Simulation summary

At the HSE06 level, a (001) slab of diamond cubic Si (4.1-Å-thick slab passivated with hydrogen) shows a calculated smallest valence-to-conduction band gap at the same k-point of 3.385 eV. In experiments on bulk Si (diamond, Fd-3m), the smallest direct gap is 3.4 eV (approximate).
At the HSE06 level, a (010) film of Y3Sc2InN6 (about 7 Å thick ({110} on the underlying tetragonal axes), with La for the outermost Y) shows a calculated smallest valence-to-conduction band gap at the same k-point of 1.075 eV.
At the LAK level, a (110) slab of zincblende InSb (6.9-Å-thick slab) shows a calculated smallest valence-to-conduction band gap at the same k-point of 1.034 eV. In experiments on bulk InSb (zinc blende, F-43m), the band gap is 0.24 eV.
According to HSE06@PBE, a (010) slab of HfO$_{2}$ (Pca2$_{1}$, no. 29) (10.1-Å-thick slab) has a calculated smallest valence-to-conduction band gap at the same k-point of 5.316 eV. In experiments on bulk HfO2 (phase not stated), the smallest direct gap is 5.9 eV.
According to HSE06@PBE, NaLiO8Cl2 (Amm2) has a calculated smallest valence-to-conduction band gap at the same k-point of 7.806 eV.
According to GGA-PBE, MgCaS$_{2}$ (R-3m, no. 166) has a calculated smallest valence-to-conduction band gap at the same k-point of 3.531 eV.
At the revPBE+D3 level, Cd$_{3}$SeTe$_{2}$ (P3m1, no. 156) shows a calculated smallest valence-to-conduction band gap at the same k-point of 0.383 eV.
According to GGA-PBEsol, a (11-20) slab of GaIn$_{2}$Sb$_{3}$ (P3m1, no. 156) (9.0-Å-thick slab) has a calculated smallest valence-to-conduction band gap at the same k-point of 0.832 eV.
At the HSE06@PBE level, K4NaCl5 (Immm) shows a calculated smallest valence-to-conduction band gap at the same k-point of 6.415 eV.
According to HSE06@PBE, a (001) slab of SnS$_{2}$ (Fd-3m, no. 227) (7.8-Å-thick slab) has a calculated smallest valence-to-conduction band gap at the same k-point of 1.934 eV. When bulk SnS2 (CdI2 type (C6), P-3m1) is measured, the smallest direct gap is 2.88 eV (direct transition, optical absorption).
At the r2SCAN+rVV10 level, a sheet of WMoSeTe3 (Pm) (3 layers) shows a calculated smallest valence-to-conduction band gap at the same k-point of 0.717 eV.
According to HSE06@PBE, a (11-20) slab of HgCd$_{2}$S$_{2}$Se (P3m1, no. 156) (4.3-Å-thick slab) has a calculated smallest valence-to-conduction band gap at the same k-point of 2.523 eV.
According to PBE+D3(BJ), ordered Si$_{0.5}$Ge$_{0.5}$O$_{2}$ (P-42$_{1}$m, no. 113) has a calculated smallest valence-to-conduction band gap at the same k-point of 2.673 eV.
According to GGA-PBEsol, a (010) slab of AlGa$_{2}$As$_{3}$ (Cm, no. 8) (6.0-Å-thick slab) has a calculated smallest valence-to-conduction band gap at the same k-point of 0.473 eV.
According to GGA-PBE, a (0001) slab of GaInO$_{3}$ (R-3, no. 148) (9.4-Å-thick slab) has a calculated smallest valence-to-conduction band gap at the same k-point of 2.001 eV. As measured, bulk GaInO3 (β-Ga2O3 type, C2/m) has a band gap of 3.3 eV (approximate).
At the HSE06 level, the (11-20) surface of ScAlN2 (P3m1) (8.3 Å film) shows a calculated smallest valence-to-conduction band gap at the same k-point of 3.151 eV.
At the GGA-PBEsol level, a (010) slab of GaInS$_{3}$ (Cm, no. 8) (7.6-Å-thick slab) shows a calculated smallest valence-to-conduction band gap at the same k-point of 1.635 eV. In the lab, bulk GaInS3 (P61) shows a band gap of 2.73 eV (imaging spectroscopic ellipsometry).
According to r²SCAN, a (010) slab of AlGa$_{3}$N$_{2}$P$_{2}$ (Cm, no. 8) (5.3-Å-thick slab) has a calculated smallest valence-to-conduction band gap at the same k-point of 1.231 eV.
According to PBE+D3(BJ), a 2D slab of CdI2-type NiO$_{2}$ (layer count 2) has a calculated smallest valence-to-conduction band gap at the same k-point of 1.280 eV.
According to PBE0+D3(BJ)-ATM, a 2D slab of GaS (R-3m, no. 166) (layer count 3) has a calculated smallest valence-to-conduction band gap at the same k-point of 3.503 eV. Experimentally, GaS (3-layer polytype, R-3m) has a band gap of 2.55 eV (film, room-temperature photoluminescence).
At the GGA-PBE level, a (010) slab of SiCO$_{4}$ (Cc, no. 9) (3.9-Å-thick slab) shows a calculated smallest valence-to-conduction band gap at the same k-point of 6.077 eV.
At the HSE06@PBE level, a 2D slab of ordered W$_{0.5}$Mo$_{0.5}$Se$_{2}$ (Pmma, no. 51) (1L) shows a calculated smallest valence-to-conduction band gap at the same k-point of 1.903 eV. In experiments on bulk W0.5Mo0.5Se2 (alloy, P63/mmc), the smallest direct gap is 1.6 eV (80 K, reflectance).
According to PBE0@PBE, a 2D slab of germanane (GeH) (P-3m1, no. 164) (layer count 2) has a calculated smallest valence-to-conduction band gap at the same k-point of 2.604 eV.
At the LDA level, a (11-20) slab of CuPt-ordered In$_{0.5}$Al$_{0.5}$P (10.1-Å-thick slab) shows a calculated smallest valence-to-conduction band gap at the same k-point of 1.333 eV. When In0.5Al0.5P (zincblende random alloy, F-43m) is measured, the smallest direct gap is 2.6 eV (film, low-temperature optical absorption).